Calculated properties

r2SCAN predicts that Al<sub>5</sub>Mo<sub>7</sub>N<sub>14</sub> in Cm, No. 8 has an atomic volume of 9.7 Å³/atom.
r²SCAN+rVV10 gives scheelite-type AgReO<sub>4</sub> an atomic volume of 13.5 Å³/atom. In experiments on AgReO4 (I41/a), the volume is 14.18 Å³/atom (297 K, diffraction).
r2SCAN predicts that CaGe<sub>38</sub>TcTe<sub>8</sub>Se<sub>32</sub> in P1, No. 1 has an atomic volume of 25.6 Å³/atom.
r²SCANh predicts that Bi<sub>3</sub>HfTiTa<sub>11</sub>O<sub>36</sub> in P1, No. 1 has an atomic volume of 12.4 Å³/atom.
r2SCAN gives CsZr<sub>2</sub>N<sub>3</sub> in I4/mmm, No. 139 an atomic volume of 16.5 Å³/atom.
r2SCAN predicts that KZr<sub>2</sub>O<sub>2</sub>N in P6<sub>3</sub>/mmc, No. 194 (no spin) has an atomic volume of 13.8 Å³/atom.
PBEsol gives Cu<sub>5</sub>As<sub>2</sub> in R-3m, No. 166 an atomic volume of 14.0 Å³/atom. As measured, Cu5As2 (Ibam) has a volume of 13.57 Å³/atom (diffraction).
HSE06 gives Ca3GeO in R-3m an atomic volume of 21.3 Å³/atom. When Ca3GeO (Pm-3m) is measured, the volume is 21.14 Å³/atom (diffraction).